Au (Fm-3m) by LDA => bulk modulus 194 GPa [lab value: bulk modulus = 171 GPa]
tetragonal CdCl2 (P-4m2, #115) by PBE+D2 (remark: doubtful: it includes the strain energy of another functional's geometry) => energy relative to the R-3m structure 87.49 meV/atom
Cd2Ge2S3Te (Pmmm) by SevenNet-l3i5 (machine-learned potential) (remark: without LO-TO splitting) => top optical phonon 240 cm⁻¹
NaLiNb2Se6 (R32), at 1.5 GPa by PW91 => density of states within about 0.2 eV of the Fermi level 0.203 states/eV per atom
orthorhombic ordered Ca0.5Sr0.5TiO3 (Amm2, #38), (001) in-plane biaxial strain of -3%, no out-of-plane cell relaxation by r2SCAN => mean electron mass 0.59 electron masses
YAl4BN6 (P3m1) by r2SCAN => calculated smallest direct gap 2.413 eV
perovskite MgGeO3, (001) in-plane biaxial strain of +1%, no out-of-plane cell relaxation by PBEsol => mean distance to the nearest neighbour 1.939 Å, shortest distance from Mg to its first shell of neighbours 2.044 Å, longest distance from Mg to its first shell of neighbours 2.121 Å
rhombohedral ordered Sc0.5Ga0.5N (R-3m, #166) by PBEsol => static permittivity 46.1
monoclinic ordered Mg0.5Cd0.5ZnSiO4 (C2, #5), -1.5% (010) biaxial strain by r2SCAN => longest distance from Cd to its first shell of neighbours 2.145 Å
trigonal Nb4BPTe2 (P-3m1, #164), +1.5% (0001) biaxial strain by PET-OMat-S (machine-learned potential) => energy relative to the unstrained cell 5.877 meV/atom, mean in-plane stress, positive in tension 3.392 GPa
ZrO2 (P42/nmc), +1.5% biaxial strain in the (110) plane by GW (G0W0@PBE) => calculated smallest direct gap 5.518 eV [lab value: ZrO2 (tetragonal, P42/nmc): smallest direct gap = 5.87 eV (film, nanostructure, 5 nm layers in Al2O3 nanolaminate, Al2O3 absorption subtracted, optical transmission and reflection)]
trigonal Al5InSb6 (P31m, #157) by PBEsol => mean electron mass 0.15 electron masses
monoclinic ordered InGa0.5Al0.5O3 (Cm, #8), +4.5% (001) biaxial strain by PBEsol => volume 12.3 Å³ per atom
IrAl3 (Pm-3m) by PBEsol => bulk modulus 166 GPa
monoclinic Si8C3Ge5 (Cm, #8) by PBE+D3(BJ) => calculated band gap 0.00 eV
2H-YCuO2, under 6 GPa by GW (G0W0@PBE) => calculated band gap 3.74 eV [lab value: YCuO2 (phase not stated) at ambient pressure: optical gap = 3.5 eV]
monoclinic ordered In0.25Ga0.25Al0.5N (Pm, #6), (010) in-plane biaxial strain of +2.4%, no out-of-plane cell relaxation by PBEsol => mean distance to the nearest neighbour 1.957 Å, shortest distance from N to its first shell of neighbours 1.895 Å, longest distance from N to its first shell of neighbours 2.194 Å
M'-type GdTaO4, (001) in-plane biaxial strain of +3%, no out-of-plane cell relaxation by PBEsol => net moment 1.17 μB per atom [lab value: unstrained GdTaO4 (C2/c): saturation moment per atom = 1.147 μB (powder, saturating magnetisation at 2 K and 9 T)]
tetragonal Te2MoO9 (P4/mmm, #123), under 7.5 GPa by PBE => change in volume -4.147 %
A15 Zr3Au (Pm-3n, #223) by PBEsol => density of states within about 0.2 eV of the Fermi level 1.059 states/eV per atom
trigonal Au2ScGaS4 (P-3m1, #164) by PBE => volume 22.0 Å³ per atom
InS, sheet by r2SCAN => electron affinity 3.62 eV
Ti8C5 (R-3m), +3% biaxial strain in the (0001) plane by PBEsol => calculated band gap 0.00 eV
trigonal ordered CdSe0.5Te0.5 (P3m1, #156) by AM05 => shear modulus (Hill average) 13.51 GPa, Young's modulus (Hill average) 36.93 GPa, elastic constant C11 63.32 GPa, elastic constant C12 39.15 GPa, elastic constant C13 33.83 GPa